DFT results

the barium indium oxide Ba3In2O6 [I4/mmm, #139] was studied in HSE12, where its calculated Eg equals 2.53 eV. Experimentally, it has a band gap of 2.8 eV (tetragonal, powder).

Within SCAN, the potassium sodium lead oxide K2Na2PbO4 [C2/m, #12] is found to have a calculated Eg of 1.43 eV.

Zr2TiSe3S3 [P1, #1] (lattice fixed to that of HfZr2Se3S3) was studied in optB88-vdW, where its calculated Eg equals 0.38 eV.

BaCaGe4S10 [P1] was studied in HSE06, where its calculated Eg equals 1.77 eV.

Pb2CdSn2S5 [R-3m] was studied in PBEsol (remark: doubtful: the gap is so narrow that the bands may be crossed or inverted), where its calculated Eg equals 0.08 eV.

the Ni-Cu-In compound Ni2CuIn4 [I4/mmm, #139] was studied in TM, where its calculated Eg equals 0.00 eV.

SrCoO6I [P312] was studied in HSE06 (remark: doubtful: two programs disagree under PBEsol), where its calculated Eg equals 4.40 eV.

Within r2SCAN+rVV10, Ti3S2Se4 [P-3m1, #164] (lattice fixed to that of Ge3S2Se4) is found to have a calculated Eg of 0.00 eV.

Within PBE0, ZrSSe [P3m1, #156] is found to have a calculated Eg of 2.00 eV. Experiment gives ZrSSe (alloy, P-3m1) a band gap of 1.32 eV (optical absorption).

Co2Al3 [I4/mmm] was studied in LDA, where its calculated Eg equals 0.00 eV.

Within HISS+SOC, the cesium potassium osmium oxide CsKOsO4 [I-4, #82] is found to have a calculated Eg of 3.27 eV.

CsCl-type CsI [Pm-3m] (at 1 GPa) was studied in r2SCAN0, where its calculated Eg equals 6.05 eV. In the lab, CsI (Pm-3m) at ambient pressure shows a band gap of 6.2 eV.

Within PBEsol, InSr2O3Cl [P4/nmm, #129] (lattice fixed to that of Ba2InO3Cl) is found to have a calculated Eg of 2.11 eV.

Ga4AlP3As2 [R3m] was studied in HSE06, where its calculated Eg equals 1.97 eV.

Within SOGGA, the aluminum selenide Al2Se3 [Cc, #9] is found to have a calculated Eg of 1.85 eV. As measured, it has a band gap of 3.1 eV.

Within r2SCAN+D3(BJ)+SOC, the yttrium rhodium carbide YRhC2 [C2, #5] is found to have a calculated Eg of 0.00 eV.